Computed values

[PET-OMat-S (machine-learned potential)] cerium iridium aluminum silicide (CeIrAl₄Si₂) (#123): volume = 18.1 Å³/atom
[GAM] intermetallic Y₆Co₄AgAu (#139) (remark: doubtful): volume = 21.5 Å³/atom
[DFT (PBEsol)] magnesium mercury zinc sulfide (Mg₃HgZn₄S₈) (#156): formation energy = -0.93 eV/atom
[DFT (r2SCAN)] ZrRh2Ga (Fm-3m): density of states within about 0.2 eV of the Fermi level = 0.810 states/eV per atom, mean Fermi velocity = 3.146 10⁵ m/s
[hybrid DFT (HSE06)] intermetallic MgY₂Zn₂Cd₂ (#2), P1̄ atomic arrangement with 29% mixed pairs (remark: doubtful: it includes the strain energy of another functional's geometry): formation energy = -0.31 eV/atom
[DFT (r2SCAN)] intermetallic Rb₂In₂PbSn (#99) (remark: doubtful): reflectance at 589 nm = 36.63 %, extinction coefficient at 589 nm = 1.648
[DFT (PBEsol)] intermetallic Fe₅Co₂Ni (#131): density of states within about 0.4 eV of the Fermi level = 0.904 states/eV per atom, spin polarisation near the Fermi level = -52.97 %, largest spin moment on one atom = 2.655 μB, energy relative to the I4/mmm order = -1.801 meV/atom
[DFT (PBEsol)] rubidium cobalt bismuth chloride (RbCoBiCl₆) (#149), without spin polarization: volume = 29.8 Å³/atom
[revTPSS] copper zinc silicide (Cu₂ZnSi₂) (#12): density of states within about 0.2 eV of the Fermi level = 0.289 states/eV per atom
[DFT (PBEsol)] lead zirconium tin oxide (Pb₂ZrSnO₆) (#6): volume = 14.1 Å³/atom
[hybrid DFT (HSE06)] alpha-NiMoO4 (C2/m), +2.4% biaxial strain in the (001) plane: calculated band gap = 4.22 eV [expt.: unstrained NiMoO4 (monoclinic alpha-NiMoO4, C2/m): band gap = 2.35 eV (powder, UV-Vis absorption)]
[DFT (r2SCAN)] intermetallic IrMn₈ (#139), lattice parameters set to IrNi₈ values: elastic constant C44 = 192.7 GPa, Poisson's ratio (Hill average) = 0.287, longitudinal speed of sound in a polycrystal = 6.861 km/s, transverse speed of sound in a polycrystal = 3.747 km/s, elastic Debye temperature = 558.6 K